Ba2H3Br (P-3m1): calculated and measured properties

Lattice constant a: measured: 4.449 Å (single crystal, single-crystal X-ray diffraction) | calculated: DFT (r2SCAN) 4.457 Å; hybrid DFT (HSE06) 4.447 Å
Lattice constant c: measured: 7.545 Å (diffraction) | calculated: hybrid DFT (HSE06) 7.64 Å; DFT (r2SCAN) 7.623 Å
Volume: measured: 21.56 Å³/atom (diffraction) | calculated: DFT (PBEsol) 20.74 Å³/atom; SevenNet-0 (machine-learned potential) 22.36 Å³/atom; DFT (r2SCAN) 21.86 Å³/atom; r2SCAN+D4 21.57 Å³/atom; PET-OMat-S (machine-learned potential) 22.38 Å³/atom; r2SCAN+rVV10 21.37 Å³/atom; BLYP 23.41 Å³/atom; DFT (LDA) 20.09 Å³/atom; WC 20.82 Å³/atom; AM05 21.29 Å³/atom; hybrid DFT (HSE06) 21.81 Å³/atom; PET-MAD-S 1.6 (machine-learned potential) 21.72 Å³/atom; SOGGA 20.47 Å³/atom; optPBE-vdW 22.09 Å³/atom